Simulation summary

Task: estimate the DFT-PBEsol result for AgAs₂ (Pnnm, #58).
Answer: calculated bandgap 0.0 eV

As measured, Eu2O3 (Ia-3) has a volume of 16.05 Å³/atom (diffraction).
Q: What does DFT-PBEsol give for A-type Eu2O3 (P-3m1)?
A: The cell volume per atom is 14 Å^3/atom.

Task: estimate the WC result for W₂Rh₃Co₃ (Amm2, #38).
Answer: density of states within about 0.2 eV of the Fermi energy 0.720 states/eV per atom, degree of spin polarisation around EF -2.93 % and max. atomic spin moment ms 0.483 Bohr magnetons

Experiment gives unstrained CuAlSe2 (I-42d) a static permittivity of 8.28 (in the basal plane, polarised infrared reflectivity).
Q: What does DFT-PBEsol give for chalcopyrite CuAlSe2 (I-42d) (+1.5% biaxial strain in the (001) plane) (remark: doubtful)?
A: The static relative permittivity is 10.

Task: estimate the DFT-PBEsol result for Li₄NbO₄ (I4/m, #87) (+3% biaxial strain in the (001) plane).
Answer: unit-cell parameter a 7.863 angstrom, cell length c 3.185 angstrom, D_calc 3.115 g/cc, mean NN distance 1.949 angstrom, minimum first-shell coordination distance d_min of O 1.945 angstrom and longest O–X distance (X = first-shell neighbor) 2.058 angstrom

Task: estimate the WC result for Hg₂STe (P4/mmm, #123).
Answer: calculated bandgap 0.0 eV

Q: What does DFT (r2SCAN) give for Th2Sn3Bi3 (R-3m) (-1.5% uniaxial strain along [0001])?
A: The ⟨ε⊥⟩ is 0.489 %.

Q: What does DFT-PBEsol give for GdRu₂Ge₂ (I4/mmm, #139) (on the lattice of GdRu2Si2)?
A: The density of states within about 0.2 eV of the Fermi energy is 0.547 states/eV per atom, the degree of spin polarisation around EF is -8.61 % and the max. atomic spin moment ms is 6.805 Bohr magnetons.

Experimentally, NaVO2 (C2/m) has an ordered moment of 0.98 μB (powder, for V).
Task: estimate the r2SCAN+rVV10 result for NaVO₂ (C2/m, #12).
Answer: density of states within about 0.4 eV of the Fermi energy 0.399 states/eV per atom and max. atomic spin moment ms 1.752 Bohr magnetons

Task: estimate the DFT-PBEsol result for MgSnN2 (P3m1) (at 16 GPa).
Answer: lowest q = 0 optical phonon frequency ν_opt (minus sign if imaginary) 114.4 cm^-1

Task: estimate the HSE06@PBE result for a two-dimensional structure of GST124 (-0.75% biaxial strain in its plane).
Answer: calculated bandgap 0.8 eV

Task: estimate the PBE+D4 result for MgZnO₂ (P4̄m2, #115) (+2% biaxial strain in the (001) plane).
Answer: cell volume per atom 12 Å^3/atom